Calculated properties

We ran HSE06+D3(BJ) on VF2Cl2 (space group P2/c) (at 6 GPa) and found that its net spin moment is 0.20 μ_B/atom.
We ran WC on Sr2MnCdO2Se2 (space group Cm) (using the Sr2MnZnO2Se2 cell parameters) and found that its net spin moment is 0.00 μ_B/atom.
When SrTiSb (space group I4/mmm) (using the SrScSb cell parameters) is calculated with PBEsol+SOC, the net spin moment is 0.60 μ_B/atom.
We ran DFT-PBEsol on ZrFe2Ga (space group Fm-3m) (using the TiFe2Ga cell parameters) and found that its net spin moment is 0.17 μ_B/atom.
We ran DFT-PBEsol on NiPt2Rh (space group P4/mmm) and found that its net spin moment is 0.33 μ_B/atom.
We ran SCAN on Co7Al (space group Fm-3m) and found that its net spin moment is 1.38 μ_B/atom.
When PrYO2 (space group R-3m) is calculated with PBEsol+U+SOC, the net spin moment is 0.49 μ_B/atom.
We ran DFT-HSE06 on CaMn2As2 (space group P-3m1) (under biaxial strain of +3% in the (0001) plane, other dimensions fixed) (remark: not the ground state) and found that its net spin moment is 2.00 μ_B/atom.
When CoCu (space group Pm-3m) is calculated with DFT-r2SCAN, the net spin moment is 0.89 μ_B/atom.
When D03 Fe3Ge is calculated with WC, the net spin moment is 1.39 μ_B/atom. When Fe3Ge (Fm-3m) is measured, the saturation moment per atom is 1.323 μB (saturation magnetisation).
When Ca2CrO4 (space group I4/mmm) is calculated with DFT-r2SCAN, the net spin moment is 0.29 μ_B/atom.
We ran DFT-PBEsol on GdCuO2 (space group P63/mmc) (-3% biaxial strain in the (0001) plane, other dimensions held) and found that its net spin moment is 1.75 μ_B/atom.